Within PBEsol+D3(BJ), HgMg3S4 (space group Cmmm, No. 65) is found to have an incompressibility of 86 GPa.
Within PET-OMat-S (machine-learned potential), NbTaZr (space group I4mm, No. 107) is found to have an E_f of 0.06 eV per atom.
Within MACE-MPA-0 (machine-learned potential), BeHg3TeS3 (space group R3m) (-2.4% uniaxial strain along [1-100]) is found to have a strain energy Es of 2.032 meV/atom and an axial stress under uniaxial loading (tensile positive) of -1.028 GPa.
Within HSE06+BSE, NaLiZnO2 (space group P3m1) is found to have an index of refraction at 589 nm (excitons included) of 2.006.
When unstrained MoP (P-6m2) is measured, the highest zone-centre phonon is 409 cm⁻¹ (single crystal, Raman at room temperature). hexagonal molybdenum monophosphide (under uniaxial strain of +0.8% in the [1-100] direction) was studied in DFT (PBEsol) (remark: without LO-TO splitting), where its highest-frequency Γ mode without LO–TO splitting equals 411 cm-1.
ScLaSe2 (space group P4/mmm, No. 123) (at the lattice parameters of YScSe2) was studied in DFT (PBEsol), where its electronic DOS in a window of about ±0.2 eV centered on the Fermi energy equals 0.593 states/eV per atom, its average Fermi velocity equals 6.186 10⁵ m/s, its unscreened plasma energy averaged over polarisation directions equals 5.833 eV, its ωp (basal plane) equals 5.839 eV, its c-axis unscreened plasma energy equals 5.821 eV and its directionally averaged resistivity–mean free path product equals 10.28 10⁻¹⁶ Ω m².
Within MACE-MPA-0 (machine-learned potential), Sb2Al3As5 (space group I-4m2, No. 119) (P = 3 GPa) is found to have a lowest zone-centre optic mode frequency (negative when imaginary) of -35.48 cm-1.
Pb3SnC2Ge2 (space group Pmm2, No. 25) (ε_biax = +1.6% in the (001) plane) was studied in DFT-LDA, where its electronic DOS in a window of about ±0.2 eV centered on the Fermi energy equals 0.269 states/eV per atom.
ZnCdSe2 (space group Cm) (at 1 GPa) was studied in r2SCAN meta-GGA, where its static dielectric constant ε0 equals 9.7.
Within DFT (PBEsol), Zn2Rb2OSe2 (space group C2/m, No. 12) (under uniaxial strain of -2% in the [100] direction) (remark: without LO-TO splitting) is found to have a highest-frequency Γ mode without LO–TO splitting of 661 cm-1.
Within WC, AuTa (space group P4/mmm, No. 123) is found to have a theoretical band-gap energy of 0.00 eV.
Within HSE06 hybrid DFT, zinc disulfide (ZnS2) (space group Pa-3, No. 205) is found to have a theoretical lowest direct band-gap energy E_dir of 2.934 eV.